Simulation summary

Calculations on HfN$_4$Y$_3$ (Pm$\bar{3}$m) with r2SCAN, from the Fermi surface yield a mean intraband plasma frequency of 4.69 eV.
With DFT (r2SCAN), we obtain for ThOS (P4/nmm) a computed lowest direct bandgap of 1.53 eV. Experimentally, ThOS (P4/nmm) has an optical gap of 2.22 eV (at an unstated temperature, by optical absorption, on a single crystal).